hexagonal ReB₂ by BLYP => longitudinal velocity of sound 7.26 km s⁻¹, transverse acoustic velocity 4.52 km s⁻¹, Debye characteristic temperature 697 K; vs experiment: Debye temperature = 731 K (hexagonal ReB2 type, 295 K, from elastic constants, resonant ultrasound spectroscopy)
CsCl-type CsI by rVV10 => longitudinal velocity of sound 2.43 km s⁻¹, transverse acoustic velocity 1.39 km s⁻¹, Debye characteristic temperature 127 K; vs experiment: longitudinal speed of sound = 2.225 km/s (CsCl type, 286 K, Hill average of single-crystal elastic constants, ultrasonic pulse), transverse speed of sound = 1.267 km/s (CsCl structure, polycrystal, derived from elastic constants and density, VRH average), Debye temperature = 116.4 K (CsCl type, 286 K, from elastic constants, Hill average from single-crystal constants, ultrasonic pulse)
1T-CrTe₂ (P3̄m1) by AM05 => longitudinal velocity of sound 3.01 km s⁻¹, transverse acoustic velocity 1.68 km s⁻¹, Debye characteristic temperature 188 K
berthierite (FeSb2S4) (Pnma) by vdW-DF3-opt2 => longitudinal velocity of sound 4.37 km s⁻¹, transverse acoustic velocity 2.45 km s⁻¹, Debye characteristic temperature 298 K; vs experiment: Debye temperature = 247 K (orthorhombic berthierite, ceramic, calorimetric, heat capacity below 6 K)
PtTe (R3̄m) by vdW-DF-cx => longitudinal velocity of sound 3.08 km s⁻¹, transverse acoustic velocity 1.57 km s⁻¹, Debye characteristic temperature 180 K
wurtzite InN by DFT (PBEsol) => longitudinal velocity of sound 5.48 km s⁻¹, transverse acoustic velocity 2.80 km s⁻¹, Debye characteristic temperature 374 K; vs experiment: Debye temperature = 660 K (wurtzite, calorimetric, calorimetry)
AlB2-type MgB₂ (P6/mmm) by optB86b-vdW => longitudinal velocity of sound 10.8 km s⁻¹, transverse acoustic velocity 6.73 km s⁻¹, Debye characteristic temperature 1013 K; vs experiment: Debye temperature = 1050 K (calorimetric, specific heat)
RbC₈ (Fddd) by rVV10 => longitudinal velocity of sound 8.76 km s⁻¹, transverse acoustic velocity 5.28 km s⁻¹, Debye characteristic temperature 333 K; vs experiment: Debye temperature = 361.9 K (calorimetric, low-temperature calorimetry)
Eu2O2(SO4) (C2/c) by revPBE => longitudinal velocity of sound 4.64 km s⁻¹, transverse acoustic velocity 2.31 km s⁻¹, Debye characteristic temperature 324 K; vs experiment: Debye temperature = 360 K (powder, calorimetric, common value for Y, La, Eu compounds, ±50 K)
Ba₆Ge₂₅ (P4₁32) by r2SCAN meta-GGA => longitudinal velocity of sound 3.72 km s⁻¹, transverse acoustic velocity 2.09 km s⁻¹, Debye characteristic temperature 236 K; vs experiment: Debye temperature = 250 K (type-IX clathrate, calorimetric, heat capacity)
BaMn2Sb2 (I4/mmm) by vdW-DF2 => longitudinal velocity of sound 3.14 km s⁻¹, transverse acoustic velocity 1.64 km s⁻¹, Debye characteristic temperature 174 K; vs experiment: Debye temperature = 202 K (tetragonal ThCr2Si2-type, calorimetric, heat capacity)
cubic NiSe₂ by vdW-DF3-opt2 => longitudinal velocity of sound 4.78 km s⁻¹, transverse acoustic velocity 2.51 km s⁻¹, Debye characteristic temperature 324 K; vs experiment: Debye temperature = 297 K (calorimetric, near 0 K, from T^3 law)